GaSc3SeTe5 [Pm]; DFT (PBE); ρ: 5.016 g/cm³; average nearest-neighbour interatomic distance: 2.755 angstrom; unit-cell parameter a: 7.178 angstrom; b lattice parameter: 4.042 angstrom; c: 10.75 angstrom; cell angle beta (conventional cell): 102.0 degrees
Ba3SrF4Cl4 [I4mm, No. 107]; DFT (PBE); ρ: 4.260 g/cm³; average nearest-neighbour interatomic distance: 2.793 angstrom; unit-cell parameter a: 6.200 angstrom; c: 14.55 angstrom; average distance between Ba and its 4 nearest neighbours: 2.688 angstrom; average distance between Sr and its 4 nearest neighbours: 2.510 angstrom
Ge3SnSi2N8 [Pm, No. 6]; DFT (PBE); ρ: 4.742 g/cm³; average nearest-neighbour interatomic distance: 1.802 angstrom; unit-cell parameter a: 8.052 angstrom; b lattice parameter: 3.097 angstrom; c: 8.140 angstrom; cell angle beta (conventional cell): 119.4 degrees
HfGeSi4N8 [Pm]; DFT-LDA; ρ: 4.887 g/cm³; average nearest-neighbour interatomic distance: 1.752 angstrom; unit-cell parameter a: 7.845 angstrom; b lattice parameter: 2.994 angstrom; c: 7.877 angstrom; cell angle beta (conventional cell): 119.2 degrees
Zn10S6Te3Se [P1, No. 1]; DFT (PBEsol); ρ: 4.970 g/cm³; average nearest-neighbour interatomic distance: 2.375 angstrom; unit-cell parameter a: 5.594 angstrom; b lattice parameter: 8.835 angstrom; c: 8.842 angstrom; average distance between Se and its 4 nearest neighbours: 2.456 angstrom
Ba4Y2ScInSe10 [Cm, No. 8]; r2SCAN meta-GGA; ρ: 5.176 g/cm³; average nearest-neighbour interatomic distance: 2.825 angstrom; unit-cell parameter a: 18.22 angstrom; b lattice parameter: 4.326 angstrom; c: 13.65 angstrom; cell angle beta (conventional cell): 91.23 degrees
Y3SeS2 [Immm, No. 71]; DFT (PBEsol); ρ: 5.341 g/cm³; average nearest-neighbour interatomic distance: 2.725 angstrom; unit-cell parameter a: 3.906 angstrom; b lattice parameter: 5.539 angstrom; c: 11.78 angstrom; average distance between S and its 6 nearest neighbours: 2.742 angstrom
Li2AlGaI8 [I-42m, No. 121]; PBE+D3(BJ); ρ: 4.606 g/cm³; average nearest-neighbour interatomic distance: 2.680 angstrom; unit-cell parameter a: 6.187 angstrom; c: 21.20 angstrom; average distance between Ga and its 4 nearest neighbours: 2.732 angstrom; average distance between Al and its 4 nearest neighbours: 2.625 angstrom
Sn7PbS2Se2Te4 [P1, No. 1]; DFT (PBEsol); ρ: 6.531 g/cm³; average nearest-neighbour interatomic distance: 2.950 angstrom; unit-cell parameter a: 7.425 angstrom; b lattice parameter: 8.616 angstrom; c: 8.621 angstrom; average distance between Pb and its 6 nearest neighbours: 3.092 angstrom
Be4Zn6SeS3Te6 [Pm, No. 6]; DFT (PBE); ρ: 4.848 g/cm³; average nearest-neighbour interatomic distance: 2.370 angstrom; unit-cell parameter a: 7.004 angstrom; b lattice parameter: 4.057 angstrom; c: 16.66 angstrom; cell angle beta (conventional cell): 98.00 degrees
La2AlGaO6 [R-3, No. 148]; DFT (PBE); ρ: 6.689 g/cm³; average nearest-neighbour interatomic distance: 2.038 angstrom; unit-cell parameter a: 5.508 angstrom; c: 13.33 angstrom; average distance between Ga and its 6 nearest neighbours: 2.003 angstrom; average distance between Al and its 6 nearest neighbours: 1.926 angstrom
Ba2ZnS3 [Pnma, No. 62]; DFT (PBE); ρ: 4.394 g/cm³; average nearest-neighbour interatomic distance: 2.644 angstrom; unit-cell parameter a: 8.932 angstrom; b lattice parameter: 4.298 angstrom; c: 17.18 angstrom; average distance between Ba and its 7 nearest neighbours: 3.241 angstrom [experiment: density 4.52 g/cm³ (orthorhombic, calculated from lattice parameters), a = 12.05, b = 4.21, c = 12.65 Å (diffraction, on the paper's own axes)]
SrCaZnWO6 [Pc, No. 7]; DFT-LDA; ρ: 6.717 g/cm³; average nearest-neighbour interatomic distance: 2.021 angstrom; unit-cell parameter a: 5.451 angstrom; b lattice parameter: 5.562 angstrom; c: 9.435 angstrom; cell angle beta (conventional cell): 125.2 degrees
Sr2HfRuO6 [I4/m, No. 87]; DFT (PBE); ρ: 6.960 g/cm³; average nearest-neighbour interatomic distance: 2.138 angstrom; unit-cell parameter a: 5.685 angstrom; c: 8.131 angstrom; average distance between Ru and its 6 nearest neighbours: 2.001 angstrom; average distance between Hf and its 6 nearest neighbours: 2.065 angstrom
Ga4TaNb3O16 [I-42m, No. 121]; DFT (PBEsol); ρ: 5.657 g/cm³; average nearest-neighbour interatomic distance: 1.964 angstrom; unit-cell parameter a: 5.394 angstrom; c: 20.07 angstrom; average distance between Nb and its 6 nearest neighbours: 1.972 angstrom; average distance between Ta and its 6 nearest neighbours: 1.972 angstrom
AlIn3N4 [Pm-3m, No. 221]; DFT (PBEsol); ρ: 7.618 g/cm³; average nearest-neighbour interatomic distance: 2.267 angstrom; unit-cell parameter a: 4.533 angstrom; average distance between Al and its 6 nearest neighbours: 2.267 angstrom; average distance between In and its 6 nearest neighbours: 2.267 angstrom